Computed values

With SevenNet-l3i5 (machine-learned potential), we obtain for cubic CoMnV6 in Pm-3 a Voigt–Reuss–Hill shear modulus of 68.13 GPa, an isotropic Young's modulus in the Voigt–Reuss–Hill (VRH) scheme of 185.3 GPa, a c11 of 299.3 GPa, a c12 of 180.9 GPa, a c44 of 74.82 GPa and a Poisson's ratio (Voigt–Reuss–Hill average) of 0.360.
Calculations on tetragonal NiCo3Ta2Si4 in P-4m2 with LDA yield a max. atomic spin moment ms of 0.000 Bohr magnetons and a spin polarisation in the vicinity of the Fermi level of 1.02 %.
With r²SCAN+D3(BJ), we obtain for tetragonal La2Na2NCl5 in I4/mmm a volume of 27.1 Å3/atom.
Calculations on rhombohedral RuCl2F6 in R-3 with PBEsol+DMFT yield a long-time d-shell moment in the paramagnet (maximum over sites) of 2.567 Bohr magnetons and a max. instantaneous d moment of 2.808 Bohr magnetons.
With PET-OMat-S (machine-learned potential), we obtain for trigonal Pt2SrO6 in P-31m a B0 of 90 GPa.
Calculations on tetragonal ordered Sn0.5Si0.5O2 in P4122 with r2SCAN yield a computed bandgap energy of 3.37 eV.
Calculations on Co2Pt2Cu3 in C2/m with optPBE-vdW (remark: doubtful: it includes the strain energy of another functional's geometry) yield a formation energy per atom of 0.02 eV atom⁻¹.
With PBEsol+SOC, we obtain for tetragonal AuFeTi4 in P4/mmm a computed bandgap energy of 0.00 eV.
With LDA, we obtain for monoclinic HgAg2SiSeTe3 in Cm a computed bandgap energy of 0.23 eV.
Calculations on triclinic ordered LiBTe0.25S0.25Se1.5 in P1 with r2SCAN yield an average electron effective mass of 0.43 m_0.
Experiment gives C28H26Si2 (P-1) a = 6.189, b = 6.82, c = 16.531 Å (single crystal, 296 K, single-crystal X-ray diffraction, on the paper's own axes). Calculations on triclinic C28H26Si2 in P-1 with HSE06+D3 yield a cell parameter a of 6.118 Å, a unit-cell parameter b of 6.834 Å, a lattice parameter c of 16.20 Å, a density of 1.166 g/cm^3 and an average nearest-neighbor distance ⟨dNN⟩ of 1.178 Å.
With r²SCAN+rVV10, we obtain for monoclinic C6H4S4 in P21/c (at 6 GPa) a directional harmonic mean hole mass ⟨1/mh*⟩⁻¹ of 1.362 m_0.
With r2SCAN, we obtain for orthorhombic PdIrHf in Cmcm a density of 15.66 g/cm^3, an average nearest-neighbor distance ⟨dNN⟩ of 2.690 Å, a cell parameter a of 4.400 Å, a unit-cell parameter b of 8.675 Å, a lattice parameter c of 5.301 Å and a ⟨d⟩ from the Pd site to its 12 NNs of 2.876 Å.
With HSE06, we obtain for tetragonal ordered Cs0.5Rb1.5PdH4 in P-4 (at 4 GPa) a cell parameter a of 5.668 Å, a lattice parameter c of 7.963 Å, a density of 3.961 g/cm^3, an average nearest-neighbor distance ⟨dNN⟩ of 1.977 Å, a min. Cs–1NN distance of 2.864 Å and a longest center-to-vertex distance in the Cs coordination polyhedron of 2.947 Å.
With HSE06, we obtain for orthorhombic Al3Cu4 in Immm (remark: doubtful: it relaxed to a cell whose proportions differ from the given one's by over 8%) a volume of 13.1 Å3/atom.
Calculations on CoPd2NiGe8 in C2 with PET-OMat-S (machine-learned potential) yield a volume of 16.4 Å3/atom.
Calculations on tetragonal GaZnCuIr in I-4m2 (+2.4% biaxial strain in the (001) plane) with TASK yield a density of states N(E) averaged over approximately EF ± 0.2 eV of 0.309 states/eV per atom and an average vF of 8.034 10⁵ m/s.
Calculations on trigonal Ga2Li2YCa in P-3m1 with PBEsol (remark: without LO-TO splitting) yield a highest Γ-point phonon frequency of 379 cm⁻¹.
With r2SCAN, we obtain for tetragonal SnRh6Mo in P4/mmm (+2% biaxial strain in the (001) plane, other dimensions held) an average nearest-neighbor distance ⟨dNN⟩ of 2.721 Å, a min. Mo–1NN distance of 2.696 Å and a longest center-to-vertex distance in the Mo coordination polyhedron of 2.794 Å.
With r²SCAN+rVV10, we obtain for monoclinic MoBa3O6 in C2/m a computed bandgap energy of 2.38 eV.
With MACE-MPA-0 (machine-learned potential), we obtain for Hf3NbMn4 in Pmmm a volume of 15.5 Å3/atom.
Calculations on rhombohedral ordered In0.875Ga0.125As0.625Sb0.375 in R3m with vdW-DF (remark: doubtful: it includes the strain energy of another functional's geometry) yield a formation energy per atom of -0.16 eV atom⁻¹.
Calculations on monoclinic CaO2 in C2/c with LDA yield a computed bandgap energy of 3.02 eV.
Calculations on rhombohedral Hf2Sc3N4 in R-3m (+1% uniaxial strain along [0001], other dimensions held) with HSE06 yield a computed bandgap energy of 0.00 eV.
Calculations on cubic ordered NbVRuAl0.75Ga0.25 in P-43m with optB88-vdW yield a density of states N(E) averaged over approximately EF ± 0.4 eV of 0.522 states/eV per atom, a spin polarisation in the vicinity of the Fermi level of 3.48 % and a max. atomic spin moment ms of 2.102 Bohr magnetons.
Calculations on tetragonal W5HfTa4 in P4/mmm with mBEEF yield a volume of 16.5 Å3/atom.
With PBEsol, we obtain for tetragonal NiCoCe2N in P4/mmm a c13 of 81.73 GPa, a c33 of 299.4 GPa, a c44 of 9.86 GPa, a max. atomic spin moment ms of 0.591 Bohr magnetons and a Poisson's ratio (Voigt–Reuss–Hill average) of 0.393.
With PBEsol, we obtain for Ba2Au4Zn3Ga in P-4m2 (+1.5% biaxial strain in the (001) plane) a density of states N(E) averaged over approximately EF ± 0.2 eV of 0.419 states/eV per atom and a ⟨σ∥⟩ (tension positive) of 0.494 GPa.
With SevenNet-0 (machine-learned potential), we obtain for hexagonal Cu3Mg2Ge in P63/mmc a volume of 15.0 Å3/atom.
Calculations on cubic Cu4CoNb in F-43m with r2SCAN yield a cell parameter a of 6.652 Å, a density of 9.162 g/cm^3, an average nearest-neighbor distance ⟨dNN⟩ of 2.479 Å, a min. Nb–1NN distance of 2.759 Å and a longest center-to-vertex distance in the Nb coordination polyhedron of 2.880 Å.
Calculations on cubic HgIr7 in Fm-3m (-1.5% biaxial strain in the (111) plane) with r2SCAN yield a volume of 14.7 Å3/atom.
With PET-OMAD-S (machine-learned potential), we obtain for AgCuZn4 in C2/m (remark: doubtful: it relaxed to a cell whose proportions differ from the given one's by over 8%) a B0 of 108 GPa.